According to a learned potential, at 300 K with vibrations, on a structure that the potential relaxed and DFT didn't, β-Sr2SiO4 [P21/c, no. 14] has a volume at 300 K from a machine-learned potential including vibrational effects of 13.96 A^3/atom.

According to DFT (PBEsol), Bi16FeSn15O56 [C2/m, no. 12] has an average volume per atom of 13.6 A^3/atom.

At the hybrid DFT (HSE06) level, BaSr2MgSi2O8 [P-3m1, no. 164] shows a smallest vertical energy difference, up to 5 eV, between the electron band and the next band near the conduction band edge in HSE06 of 0.61 eV.

At the DFT (r2SCAN) level, the (112) TiNbAs surface [Pnma, no. 62] shows a specific surface energy of 1.75 J m-2.

According to r²SCAN+rVV10, the (010) γ-MgH2 surface [Pbcn, no. 60] has a semi-local DFT electron affinity (EA) of 2.17 eV and a depth of the valence band maximum below the vacuum level in semilocal DFT of 6.42 eV.

According to G0W0 from r²SCAN (with r²SCAN's spin-orbit coupling added), ordered Mg0.75Zn0.25O [R-3m, no. 166] has a theoretical G0W0+SOC direct band gap of 6.26 eV and a theoretical minimum direct gap minus fundamental gap from G0W0 with spin-orbit coupling of 0.05 eV.

At the the study of doping limits (r²SCAN, against HSE06's band edges) level, CuGaSnSe4 [I-4] shows a p-type pinning energy relative to the VBM of 0.27 eV and an n-type Fermi-level limit below E_C of 0.374 eV.

According to PBEsol against the same mixture relaxed again, C16 Zr2Ni [I4/mcm, no. 140] (compare: mixture) has a PBEsol energy relative to the mixture of competing phases of -33 meV/atom.

At the DFT (r2SCAN) level, Nb3GaC2 [P63/mmc, no. 194] shows a D_calc of 7.73 g cm⁻³, an energy above the lowest-energy combination of other phases of -11 meV/atom, a cohesion energy of 6.87 eV/atom and a Fermi-level density of states of 0.26 per eV per atom.

At the DFT (r2SCAN) level, GeSi2O6 [C2/c] shows a theoretical energy band gap of 5.40 eV.

According to HSE06 with spin-orbit coupling where it matters, at 300 K, ZnSnSbAs [Cc, no. 9] has a HSE06 hole DOS mass of 0.22 m0.

At the DFT (r2SCAN) level, the (001) surface of ScNbSb [I4/mmm] shows a specific surface energy of 0.82 J m-2.

At the r²SCAN+rVV10 level, Heusler Co2NbAl [Fm-3m, no. 225] shows a magnetic moment per atom of 0.50 Bohr magnetons per atom. Experimentally, Co2NbAl (Fm-3m) has a saturation moment per atom of 0.3375 μB.

According to the study of doping limits (r²SCAN+rVV10, against HSE06's band edges), defect chalcopyrite CdGa2Te4 [I-4] has an n-type Fermi-level limit below E_C of 0.63 eV and a p-type pinning energy relative to the VBM of 0.32 eV.

According to r²SCAN, against HSE06's band edges, a Na_i center in ordered Mg0.5Hg0.5SiP2 [I-4, no. 82] has a donor ionization energy ΔE_D from the conduction band edge of 0.11 eV, an acceptor transition level relative to the valence band maximum of 2.09 eV and a min(E_T − E_V, E_C − E_T) for the deepest defect level of 0.11 eV.

According to hybrid DFT (HSE06), ErO(NO3) [Aem2, no. 39] (remark: 4f levels left out) has a theoretical direct band gap of 4.79 eV and a theoretical E_g^SOC of 4.56 eV.

At the a learned potential, on slabs that it relaxed and DFT didn't level, Mn3CrSe6 [R-3, no. 148] shows an average surface energy of the equilibrium crystal shape from slabs relaxed with a machine-learned potential rather than DFT of 0.60 J m-2, an area fraction of the dominant facet family in the Wulff shape (MLIP-relaxed slabs, no DFT relaxation) of 43 %, a flatness of the Wulff construction from slabs optimized with a machine-learned interatomic potential and not with DFT of 1, a Wulff shape elongation (MLIP-relaxed slabs, no DFT relaxation) of 1 and a sphericity of the equilibrium crystal shape from slabs relaxed with a machine-learning potential rather than DFT of 0.93.

According to DFT (r2SCAN), HgCd4O5 [R-3m] (elements: metals) has a lowest energy change on exchanging the positions of two dissimilar atoms of 1.55 eV.

At the the study of doping limits (r²SCAN+rVV10, against HSE06's band edges) level, wurtzite CdSe [P63mc, no. 186] shows an n-type Fermi-level limit below E_C of -0.86 eV and a p-type pinning energy relative to the VBM of -0.22 eV.

According to r²SCAN+rVV10, the (211) scheelite-type ErVO4 surface has a specific surface energy of 1.32 J m-2.

At the r²SCAN+U (on a learned potential's structures, which DFT didn't relax again where its forces were small, with any size correction from that potential's own relaxations) level, ScGa(PO4)2 [Pmc21] shows a migration energy E_m of H_i along the easiest route of 0.249 eV.

At the the RPA on parting layers (on PBEsol's orbitals, with r²SCAN+rVV10's spacing and relaxation) level, LiAuI4 [P21/c, no. 14] shows an exfoliation energy in the random phase approximation of 11.5 meV Å⁻².

At the the study of a defect (r²SCAN, against HSE06's band edges) level, a Ni_i center in ordered Ge0.75Si0.25O2 [P3221, no. 154] shows an E_form (mid-gap Fermi level, growth conditions favoring the defect) of 1.22 eV and an interstitial formation energy at mid-gap (elemental reference) of 1.11 eV.

According to DFT (r2SCAN), LaSnO [P4/nmm] has a G of 33 GPa and a Young's modulus of 87 GPa.

At the DFT (r2SCAN) level, GdGa4 [Imma, no. 74] shows a D_calc of 7.66 g cm⁻³, an energy above the lowest-energy combination of other phases of 36 meV/atom, a cohesion energy of 3.51 eV/atom and a Fermi-level density of states of 0.33 per eV per atom.

At the r²SCAN+rVV10 level, Ag3PS4 [Pmn21, no. 31] shows an average volume per atom of 20.9 A^3/atom. When it is measured, the volume is 21.32 Å³/atom (diffraction).

At the r²SCAN+rVV10 level, Eu3Pt13B2 [P6/mmm, no. 191] shows a D_calc of 16.42 g cm⁻³, an energy above the lowest-energy combination of other phases of 14 meV/atom, a cohesion energy of 6.22 eV/atom and a Fermi-level density of states of 1.18 per eV per atom.

According to DFT (r2SCAN), the (101) DyRh2P2 surface [P4/nmm, no. 129] has an electron work function of 3.27 eV.

At the DFT (r2SCAN) level, the (31-1) surface of Ca2Pd2Sb [C2/c] shows an electron work function of 3.51 eV.

According to a hydrogen-like model (on r²SCAN+rVV10's band mass), a Zn_Ag center in Ag2CdSnSe3S [Cm, no. 8] (remark: a hydrogen-like estimate) has a DD-RSH-CAM donor transition level below the conduction band minimum of 0.01 eV and a DD-RSH-CAM energy separation between the deepest defect level and the nearer of the VBM and CBM of 0.01 eV.

According to DFT (r2SCAN), CuAuAl2O4 [P-6m2, no. 187] (remark: no self-trapped carrier was found) has a self-trapping energy of the hole polaron of 0.00 eV.

According to DFT (r2SCAN), Mn6AlSi [P4/mmm] has a maximum local moment m_max of 3.55 μB, a magnetic polarization J of 0.35 T, an absolute value of the spin polarization at E_F of 77 % and an energy advantage of parallel spin alignment over the best alternative arrangement of -195 meV per magnetic atom.